Simulation summary

* VCdAg₂Te₄ (#121), -0.5% [001] uniaxial strain: HSE06 volume 32 Å³ per atom
* WV₅C₃ (#156): MACE-MPA-0 (machine-learned potential) volume 11 Å³ per atom
* Zn₃MgTe₄ (#38): r2SCAN+SOC volume 30 Å³ per atom
* RuB2 (Pmmn): CHGNet 0.3.0 (machine-learned potential) volume 9 Å³ per atom; vs observed: volume = 8.97 Å³/atom (diffraction)
* RuTi₂Zr (#123): PET-OMat-S (machine-learned potential) volume 17 Å³ per atom
* Ge₄RuP₄ (#1), +1.5% biaxial strain parallel to (001): PET-MAD-S 1.6 (machine-learned potential) volume 19 Å³ per atom
* Pb₂SrCs₂Se₄ (#12), -1.5% biaxial strain parallel to (001): optPBE-vdW volume 37 Å³ per atom
* A15 PdTi₃: N12 volume 16 Å³ per atom
* MnCo (Pmma), at 4 GPa: HSE12 volume 10 Å³ per atom
* CaAlLaAg (P4mm): r²SCAN volume 26 Å³ per atom
* Cd2MgHg2ZnS6 (Cm): WC volume 24 Å³ per atom
* BaAgSeF (P4/nmm): r²SCAN volume 22 Å³ per atom